HSE06@PBE gives scheelite-type sodium rhenate(VII) a computed minimum direct band gap of 5.182 eV.
HSE06 gives a two-dimensional structure of molybdenum(IV) telluride (P6̄m2, #187) (3 layers) a computed minimum direct band gap of 1.392 eV. As measured, bulk MoTe2 (P63/mmc) has a smallest direct gap of 1.03 eV (room-temperature photoluminescence).
HISS gives a (112̄0)-oriented ordered Cd₀.₈Zn₀.₂S surface (R3m, #160) (8.1 Å film) a computed minimum direct band gap of 3.205 eV.
HISS+SOC predicts that a (112̄0)-oriented In₃AlAs₂Sb₂ surface (P3m1, #156) (8.8 Å film) has a computed minimum direct band gap of 1.739 eV.
r2SCAN predicts that a (110)-oriented Pb₄SnS₅ surface (I4/m, #87) (6.6 Å film) has a computed minimum direct band gap of 1.121 eV.
HSE12s predicts that Rb₂ZnAsH (P2₁/m, #11) has a computed minimum direct band gap of 2.319 eV.
PBEsol predicts that a (112̄0)-oriented LaAgSeTe surface (R3̄m, #166) (4.7 Å film) has a computed minimum direct band gap of 1.662 eV.
HISS+SOC predicts that a (100)-oriented Sr₂Ti₂AsSbOF₂ surface (I4mm, #107) (8.1 Å film) has a computed minimum direct band gap of 0.199 eV.
HSE06 gives Rb₂CaSn₂Se₄ (C2/m, #12) a computed minimum direct band gap of 1.284 eV.
HSE06 gives a (110)-oriented chalcopyrite copper gallium ditelluride surface (8.5 Å film) a computed minimum direct band gap of 1.911 eV. When bulk CuGaTe2 (I-42d) is measured, the band gap is 1.2 eV.
r2SCAN gives potassium trifluorostannate(II) (R3̄, #148) a computed minimum direct band gap of 4.357 eV.
GW (G0W0@PBEsol) gives a (100)-oriented KNa₂VO₄ surface (I4̄2m, #121) (8.6 Å film) a computed minimum direct band gap of 6.347 eV.
HISS gives the (10-10) surface of CaSb (P63/mmc) (16.4 Å film) (remark: doubtful: the gap is so narrow that the bands may be crossed or inverted) a computed minimum direct band gap of 0.986 eV.
HISS gives a (112̄0)-oriented Ge₅Si₄C surface (R3m, #160) (7.6 Å film) a computed minimum direct band gap of 0.429 eV.
HSE06 gives tetragonal WO3 (P4/ncc) (remark: doubtful: the cell's symmetry or starting geometry may have kept it from a lower structure) a computed minimum direct band gap of 1.699 eV. When WO3 (P21/c) is measured, the smallest direct gap is 3.5 eV (direct optical gap, photoelectrochemical).
HISS gives a (110)-oriented CsVCl₆ surface (F4̄3m, #216) (10.6 Å film) a computed minimum direct band gap of 2.515 eV.
HSE06 gives a (100)-oriented RaSr₂F₆ surface (I4/mmm, #139) (4.2 Å film) a computed minimum direct band gap of 7.382 eV.
HSE06 gives Ga₅PAs₃Sb (Imm2, #44) a computed minimum direct band gap of 1.124 eV and a reciprocal of the direction-averaged inverse hole effective mass of 0.150 mₑ.
HISS+SOC gives a (100)-oriented lanthanum titanium trioxide surface (C2/m, #12) (13.1 Å film) (remark: doubtful) a computed minimum direct band gap of 0.636 eV. Experimentally, bulk LaTiO3 (Pnma) has a band gap of 0.2 eV (300 K, optical conductivity).
HSE06 gives a (110)-oriented Tl₂Cu₂GeTe₄ surface (Fmm2, #42) (4.1 Å film) a computed minimum direct band gap of 1.257 eV.
PBEsol predicts that the (010) surface of RbVO3 (Pbcm) (11.3 Å film) has a computed minimum direct band gap of 2.917 eV. In the lab, bulk RbVO3 (Pbcm) shows a band gap of 3.1 eV (powder, 295 K, diffuse reflectance).
HSE06 predicts that a (101)-oriented Ba₃In₂O₄S₂ surface (I4/mmm, #139) (12.7 Å film) has a computed minimum direct band gap of 1.454 eV.
HSE06 gives a (100)-oriented HgP₂ surface (Pna2₁, #33) (9.8 Å film) a computed minimum direct band gap of 2.136 eV.
HSEsol+SOC gives a (100)-oriented ZnSb₂ surface (P2₁/c, #14) (9.8 Å film) a computed minimum direct band gap of 1.181 eV.